Task: estimate the AM05 result for NbRhZn [I4mm] (remark: doubtful: it includes the strain energy of another functional's geometry).
Answer: formation energy -0.30 eV per atom

Task: estimate the PBEsol result for ZrTiCo2Cu2In2 [P-4m2].
Answer: elastic constant C33 197.5 GPa, elastic constant C44 67.10 GPa, Poisson's ratio (Hill average) 0.351, longitudinal speed of sound in a polycrystal 5.067 km/s, transverse speed of sound in a polycrystal 2.429 km/s and elastic Debye temperature 331.9 K

Q: What does HSE06 give for MgIn2PbCl6 [R3]?
A: The elastic constant C13 is 15.71 GPa, the elastic constant C33 is 19.83 GPa, the elastic constant C44 is 8.26 GPa, the Poisson's ratio (Hill average) is 0.371, the longitudinal speed of sound in a polycrystal is 2.763 km/s and the transverse speed of sound in a polycrystal is 1.250 km/s.

Task: estimate the PBEsol result for rutile ruthenium dioxide (+3% equibiaxial strain in (110)).
Answer: resistivity at 300 K 39.3 μΩ cm
In the lab, unstrained RuO2 (P42/mnm) shows a resistivity of 40 μΩ cm (298 K).

Q: What does r2SCAN give for hexagonal tungsten disilicide (uniaxially strained by +0.5% along [1-100])?
A: The lattice constant a is 4.597 Å, the lattice constant c is 6.598 Å, the density is 9.930 g/cm³, the mean distance to the nearest neighbour is 2.561 Å, the shortest distance from Si to its first shell of neighbours is 2.554 Å and the longest distance from Si to its first shell of neighbours is 2.683 Å.
When unstrained WSi2 (CrSi2 type (C40), P6222) is measured, the density is 10.12 g/cm³ (X-ray density). When unstrained WSi2 (CrSi2 type, hexagonal, P6222) is measured, a = 4.614, c = 6.414 Å (300 K).

Q: What does SOGGA give for InVSe2 [P-6m2]?
A: The density of states within about 0.4 eV of the Fermi level is 0.499 states/eV per atom.

Q: What does r2SCAN give for Gd6TeO12 [R-3]?
A: The lowest optical phonon at the zone centre (negative if imaginary) is 88.52 cm⁻¹.

Task: estimate the HSE06 result for MnNiPdO6 [P312] (remark: doubtful: it includes the strain energy of another functional's geometry).
Answer: energy of mixing from MnPd2O6 and MnNi2O6 in the P-31m structure 6.423 meV/atom

Task: estimate the HSE06+D3(BJ) result for HfZrS3Te [P3m1].
Answer: lowest optical phonon at the zone centre (negative if imaginary) 32.89 cm⁻¹

Task: estimate the SCAN0 result for Mg2CdZnO4 [P-4m2].
Answer: calculated band gap 3.86 eV

Task: estimate the PBEsol result for Mg2Zn2S3Se [Pm] (+0.8% uniaxial strain along [010]).
Answer: volume 21.7 Å³ per atom

Task: estimate the LDA result for Be2Zn3CdS4Te2 [P1].
Answer: mean electron effective mass 0.17 electron masses

Q: What does r2SCAN give for Sn2Si3 [R3m]?
A: The lowest optical phonon at the zone centre (negative if imaginary) is 44.05 cm⁻¹, the mean lattice thermal conductivity at 300 K is 41.67 W/(m K), the lattice thermal conductivity across the c axis at 300 K is 47.39 W/(m K), the lattice thermal conductivity along the c axis at 300 K is 30.24 W/(m K) and the mean lattice thermal conductivity at 300 K with a single isotope of each element is 48.20 W/(m K).

Q: What does HSE06+D3 give for oxygen difluoride [I4_1/amd] (at 2 GPa)?
A: The lowest optical phonon at the zone centre (negative if imaginary) is -34.63 cm⁻¹.

Task: estimate the r2SCAN result for YTiNb2Ge2 [P4mm] (fixed YScNb2Ge2 cell).
Answer: density of states within about 0.2 eV of the Fermi level 0.824 states/eV per atom, Drude plasma energy (mean over directions) 3.019 eV, Drude plasma energy (in the basal plane) 3.265 eV, Drude plasma energy (along c) 2.453 eV, resistivity times mean free path, ρλ (mean over directions) 16.68 10⁻¹⁶ Ω m² and resistivity times mean free path, ρλ (in the basal plane) 14.49 10⁻¹⁶ Ω m²

Task: estimate the HSE06 result for indium monosulfide [Pnnm] (-0.5% equibiaxial strain in (001)).
Answer: calculated band gap 2.22 eV
Experimentally, unstrained InS (Pnnm) has a band gap of 1.9 eV (single crystal, 300 K, optical measurements).

Q: What does r2SCAN give for BaAlSb2O8 [P-3m1]?
A: The volume is 16.5 Å³ per atom.

Q: What does rev-vdW-DF2 give for Fe7Al2 [P-3m1] (at 6 GPa)?
A: The net magnetic moment is 1.58 μB per atom.

Task: estimate the HSE12+SOC result for Nb5Mo [Cmmm].
Answer: calculated band gap 0.00 eV

Task: estimate the r2SCAN result for Cd3HgZn2Te6 [P3m1].
Answer: volume 33.0 Å³ per atom

Task: estimate the SOGGA result for CoPtSi4 [P4/mmm].
Answer: calculated band gap 0.00 eV

Q: What does r2SCAN give for AgNi4Zn5 [P4/mmm]?
A: The volume is 12.4 Å³ per atom.

Task: estimate the PBEsol result for Mg2CdN2 [I4/mmm] (remark: without LO-TO splitting).
Answer: highest zone-center phonon frequency 612 cm⁻¹

Task: estimate the LDA result for AuCu2In [P4/mmm] (fixed AuAg2In cell).
Answer: density of states within about 0.2 eV of the Fermi level 0.309 states/eV per atom and mean Fermi velocity 10.94 10⁵ m/s

Task: estimate the BEEF-vdW result for ZrAuGa [C2/m].
Answer: volume 18.8 Å³ per atom

Q: What does HSE06 give for beta-divanadium nitride?
A: The lowest optical phonon at the zone centre (negative if imaginary) is 215.5 cm⁻¹.

Task: estimate the PBEsol result for Pb4SnTe5 [R-3m] (-3% (0001) biaxial strain, out-of-plane dimension fixed).
Answer: energy relative to the unstrained cell 20.04 meV/atom and mean in-plane stress, positive in tension -3.468 GPa

Task: estimate the PBEsol result for La2AuZn [Pm].
Answer: lowest optical phonon at the zone centre (negative if imaginary) 66.37 cm⁻¹

Q: What does PBEsol give for Cd4S3Te [Cm]?
A: The mean electron effective mass is 0.09 electron masses.

Q: What does r2SCAN give for GeSi3 [I-42d] (uniaxially strained by +3% along [100])?
A: The lowest optical phonon at the zone centre (negative if imaginary) is 124.2 cm⁻¹.

Q: What does r2SCAN give for CaGa3Al [I4mm] (at 2 GPa)?
A: The change in volume is -3.075 %.

Task: estimate the SevenNet-0 (machine-learned potential) result for CuAuSn [I4mm].
Answer: volume 18.4 Å³ per atom